Computed values

- monoclinic Ba2SrMgSe2S2 (#6), superlattice with a 1 + 1 repeat: PBEsol formation energy from the elements -1.8 eV per atom
- AlB2-type YSi2: RPA@r²SCAN formation energy from the elements -0.5 eV per atom
- hexagonal Zr2CuP2 (#194): AM05 (remark: doubtful: it includes the strain energy of another functional's geometry) formation energy from the elements -1.1 eV per atom
- orthorhombic Ta2NiIrP2 (#31), superlattice with a 2 + 2 repeat: MACE-MPA-0 (machine-learned potential) formation energy from the elements -0.7 eV per atom
- monoclinic HfLi2Au2Hg (#8): HSE06 formation energy from the elements -0.3 eV per atom
- L12 Pt3Sn (Pm-3m): HSE06 (remark: doubtful: it includes the strain energy of another functional's geometry) formation energy from the elements -0.6 eV per atom; vs experimental value: formation enthalpy = -200.8 kJ/mol (298 K, direct calorimetry)
- cubic La2AgPb (#225): PET-MAD-S 1.6 (machine-learned potential) formation energy from the elements -0.5 eV per atom
- monoclinic MgCuAgSnTe4 (#3), superlattice with a 2 + 2 repeat: LDA (remark: doubtful: it includes the strain energy of another functional's geometry) formation energy from the elements -0.2 eV per atom